Calculated properties

Calculations on ordered Rb$_{0.8}$K$_{0.2}$H (No. 166) (under biaxial strain of -2% in the (0001) plane) with BEEF-vdW yield an E$_{strain}$ of 2.039 meV atom⁻¹ and a mean in-plane stress σ$_{∥}$ (positive = tensile) of -0.541 GPa.
Calculations on γ-Mg$_{2}$SiO$_{4}$ (uniaxial strain ∥ [111]: +1.5%) with r2SCAN (remark: without LO-TO splitting) yield a highest optical phonon frequency at Γ of 829 cm⁻¹. As measured, unstrained Mg2SiO4 (spinel, Fd-3m) has a highest zone-centre phonon of 837 cm⁻¹ (powder, micro-Raman).
Calculations on B3 BeSe with GFN1-xTB (tight binding) yield a mean atomic volume of 17 Å^3/atom.
With LDA, we obtain for ordered W$_{1.5}$Mo$_{0.5}$Rh (No. 42) a density of states within about 0.2 eV of the Fermi energy of 0.999 states/eV per atom.
Calculations on SnAlSrH (No. 156) with r2SCAN (remark: doubtful: two programs disagree under PBEsol) yield a harmonic average of the effective mass of holes over crystal directions of 0.192 m0.
Calculations on Au$_{4}$SnSiBi$_{4}$ (No. 6) (under biaxial strain of -0.75% in the (001) plane) with LDA yield a calculated energy gap of 0.0 eV.
Calculations on L12 Pt$_{3}$Zr (No. 221) with optB88-vdW yield a mean atomic volume of 17 Å^3/atom. In the lab, it shows a volume of 15.88 Å³/atom (diffraction).
Calculations on CaAsH (No. 11) with PBEsol0+SOC (remark: without LO-TO splitting) yield a highest optical phonon frequency at Γ of 1998 cm⁻¹.
Calculations on lautite (CuAsS) (Pnma) with vdW-DF-cx yield a density of states within about 0.4 eV of the Fermi energy of 0.097 states/eV per atom.
With PBE0-1/3, we obtain for GaAlMgO$_{4}$ (No. 36) a highest zone-center phonon frequency of the computed cell of 797.9 cm⁻¹ and a mixing energy relative to MgAl$_{2}$O$_{4}$ and MgGa$_{2}$O$_{4}$ in the Cmcm structure of 6.024 meV atom⁻¹.
Calculations on MgCdZn3S5 (R3m) (-1% uniaxial strain along [1-100]) with PBEsol yield a static dielectric constant ε$_{0}$ of 9.
With rVV10, we obtain for Cu$_{3}$Nb (No. 221) (remark: without LO-TO splitting) a highest optical phonon frequency at Γ of 189 cm⁻¹.
Calculations on Mo$_{3}$As$_{2}$P (No. 190) with HSE06 yield a calculated energy gap of 0.0 eV.
With HSE06, we obtain for YPd (Cmcm) (+2.4% uniaxial strain along [010], other dimensions held) a density of states within about 0.2 eV of the Fermi energy of 0.568 states/eV per atom, a mean Fermi velocity ⟨v$_{F}$⟩ of 5.464 10⁵ m/s, an E$_{strain}$ of 5.049 meV atom⁻¹ and a σ (uniaxial, tension positive) of 2.870 GPa.
Calculations on In$_{5}$C$_{3}$N (No. 186) with PET-MAD-S 1.6 (machine-learned potential) (remark: without LO-TO splitting) yield a highest optical phonon frequency at Γ of 601 cm⁻¹.
With PET-OMat-S (machine-learned potential), we obtain for Ga$_{2}$AlInPSb$_{3}$ (No. 8) a longitudinal sound speed in the polycrystalline material of 4.175 km s⁻¹, a shear sound speed (polycrystalline) of 2.367 km s⁻¹ and a θ$_{D}$ from the mean sound velocity of 254.8 K.
With SevenNet-0 (machine-learned potential), we obtain for ZnFe$_{6}$Ge (No. 123) (biaxially strained by +1.6% in the (001) plane, cell otherwise fixed) (remark: without LO-TO splitting) a highest optical phonon frequency at Γ of 219 cm⁻¹.
With PBEsol, we obtain for LaRa$_{2}$SbO$_{6}$ (No. 148) a heat of formation of -2.6 eV per atom.
Calculations on Al$_{2}$Cu$_{2}$ZrY (No. 187) with LDA yield a mean atomic volume of 17 Å^3/atom.
Calculations on PdTiGe (No. 189) with LDA (VWN) yield a density of states within about 0.2 eV of the Fermi energy of 0.558 states/eV per atom.
Calculations on Sn$_{4}$PdCo$_{2}$ (No. 166) (under biaxial strain of +1.5% in the (0001) plane) with r2SCAN yield a unit cell dimension a of 4.142 Å, a lattice parameter c of 27.01 Å, a mass density of 8.677 g/cm3, a mean distance to the closest neighbouring atom of 2.623 Å, a minimum first-shell distance around Pd of 2.657 Å and a longest Pd–neighbour distance in the first coordination sphere of 2.783 Å.
Calculations on WTi$_{2}$ (No. 139) (under biaxial strain of -1.5% in the (001) plane) with r2SCAN yield a density of states within about 0.2 eV of the Fermi energy of 1.533 states/eV per atom, a mean Fermi velocity ⟨v$_{F}$⟩ of 2.934 10⁵ m/s, an E$_{strain}$ of 5.123 meV atom⁻¹ and a mean in-plane stress σ$_{∥}$ (positive = tensile) of -3.471 GPa.
With PBEsol, we obtain for ErSi2 (I41/amd) a density of states within about 0.2 eV of the Fermi energy of 2.825 states/eV per atom, a degree of spin polarisation around E$_{F}$ of -84.97 % and a largest local magnetic moment (spin contribution) of 2.401 μ_B.
Calculations on ordered LiCl$_{0.5}$Br$_{0.5}$ (No. 122) with vdW-DF-cx yield a heat of formation of -1.9 eV per atom.